Q: What does DFT-PBEsol give for R8 elemental silicon [R-3, No. 148] (+0.5% equibiaxial strain in (0001))?
A: The out-of-plane strain ε$_{⊥}$ for the (0001) orientation is -0.295 %.

Task: estimate the GFN1-xTB (tight binding) result for WZ aluminium arsenide (-1% equibiaxial strain in (10-10)) (remark: without LO-TO splitting).
Answer: highest-frequency Γ mode without LO–TO splitting 354 1/cm
Experimentally, unstrained AlAs (zinc blende, F-43m) has a highest zone-centre phonon of 363 cm⁻¹ (Raman).